Task: estimate the r²SCAN result for the (100) surface of LaAuPb (space group F-43m) (another cut).
Answer: surface energy per unit area 1.01 J/m^2

Q: What does r²SCAN give for LaPtZn (space group Pnma)?
A: The cell volume per atom is 21.4 Å3/atom.

Task: estimate the r²SCAN result for RhAgCs2F6 (space group Fm-3m).
Answer: net magnetization 0.00 μ_B/atom

Q: What does HSE06+D3 give for PbAs2O6 (space group P-31m)?
A: The calculated energy band gap is 4.04 eV.

Q: What does VASP (PBEsol with hybrid band edges) give for Ge, doped with 10^19 cm⁻³ Ga, grown at 1000 °C?
A: The log10 p (cm^-3) is 19.00 and the dopant chemical potential relative to saturation is -0.996 eV.

Task: estimate the r²SCAN result for AgMgF4 (space group P2/m).
Answer: mass per unit volume 4.39 g cm⁻³, ΔE vs. competing phases 93 meV atom⁻¹ and atomisation energy per atom 3.84 eV per atom

Task: estimate the r²SCAN result for Pt2Rh4P (space group P4/mmm).
Answer: mass per unit volume 13.78 g cm⁻³, atomisation energy per atom 5.51 eV per atom and density of states at the Fermi level 1.168 per eV per atom

Task: estimate the r²SCAN result for a (331)-oriented AuPdSr2 surface (space group Fm-3m).
Answer: surface energy per unit area 0.62 J/m^2

Q: What does HSE06 with charge correction, and PBE+U band edges corrected to HSE06 give for Li–O in Al27Ga9N36?
A: The defect level (VBM = 0) is 1.243 eV.

Task: estimate the r²SCAN result for Sn3Ti5 (space group P63/mcm).
Answer: E_form -0.39 eV per atom

Task: estimate the HSE06+D3 result for TiBrCl (space group P-3m1).
Answer: E_form -1.53 eV per atom

Q: What does HSE06 give for TaOF3 (space group Cmcm)?
A: The calculated E_g^dir is 5.22 eV.

Task: estimate the HSE06 result for ScSeBr (space group Pmmn).
Answer: calculated E_g^dir 2.38 eV

Task: estimate the r2SCAN+rVV10 result for a (210)-oriented PdSr surface (space group Pm-3m) (remark: perhaps lowered by a distortion).
Answer: surface energy per unit area 0.85 J/m^2

Task: estimate the r²SCAN result for BeCa2Ge2O7 (space group P-421m).
Answer: calculated energy band gap 4.49 eV

Task: estimate the r2SCAN+rVV10 result for VBiPbO5 (space group C2/m).
Answer: cell volume per atom 15.1 Å3/atom

Q: What does r²SCAN give for AlBa3P3 (space group Cmce)?
A: The E_form is -1.24 eV per atom.

Q: What does VASP (PBEsol) give for diamond (C) containing 10^19 B atoms/cm³, synthesized in 10^−1 bar of hydrogen at 1100 °C and subsequently heat-treated at 600 °C (remark: hydrogen from H2 or its compound with the anion, whichever gives it the lower chemical potential; in holes, at the solubility limit)?
A: The common logarithm of the doping limit per cubic centimetre is 18.28.

Task: estimate the r²SCAN result for Mo2ZrPbS6 (space group P63/m).
Answer: E_form -1.10 eV per atom

Task: estimate the HSE06 result for ZnAl2Se4 (space group I-4).
Answer: calculated energy band gap 3.36 eV
When it is measured, the band gap is 3.52 eV (13 K, optical energy gap).

Task: estimate the r2SCAN+rVV10 result for MgLiI3 (space group P-31m).
Answer: net magnetization 0.00 μ_B/atom

Q: What does r2SCAN+rVV10 give for a (010)-oriented La8Ca3N9H2 surface (space group C2/m)?
A: The surface energy per unit area is 0.80 J/m^2.

Q: What does GGA-PBEsol give for titanium on (110)-oriented GaP capped with 1 atomic layers of silicon?
A: The log10 of the mid-gap state density is 14.09 per eV and cm² and the ideal work of adhesion is 3.19 J/m^2.

Q: What does VASP (PBEsol) give for P-doped ZnSe (10^16.89 cm⁻³) grown at 1000 °C with an anion share of 0.31?
A: The log10 p (cm^-3) is 16.78, the acceptor ionisation energy is 0.107 eV, the decimal logarithm of the solubility in atoms per cubic centimetre is 19.36 and the dopant chemical potential relative to saturation is -0.889 eV.

Task: estimate the r²SCAN result for Pa2NiGa4Te2 (space group I4/mmm).
Answer: net magnetization 0.00 μ_B/atom

Q: What does r²SCAN give for LuCuGa3 (space group Cccm)?
A: The cell volume per atom is 17.1 Å3/atom.

Q: What does r²SCAN give for a (121)-oriented NiDy2Si2 surface (space group Immm)?
A: The surface energy per unit area is 1.35 J/m^2.

Task: estimate the r2SCAN+rVV10 result for the (107) surface of CdBr (space group I4/mmm) (remark: perhaps lowered by a distortion).
Answer: surface energy per unit area 0.29 J/m^2

Task: estimate the RPBE result for a (10-11)-oriented RhTbP surface (space group P-6m2).
Answer: RPBE dissociative adsorption energy of CH4 (adjacent fragments) 0.47 eV

Task: estimate the DFT code (r2SCAN) result for WSe2 grown in a hydrogen ambient (10^−3.5 bar, 1000 °C, anion share 0.3) with Nb at a doping level of 10^19.5 cm⁻³ and given a post-growth anneal at 425 °C (remark: an upper limit).
Answer: log10 of the compensating charge density in cm⁻³ 12

Task: estimate the r²SCAN result for Mg2BaGe2 (space group I4/mmm).
Answer: net magnetization 0.00 μ_B/atom

Task: estimate the HSE06+D3 result for CdCl2 (space group R-3m).
Answer: calculated energy band gap 4.92 eV
Experiment gives CdCl2 (R-3m) a band gap of 6.4 eV (single crystal, near-normal-incidence reflectance).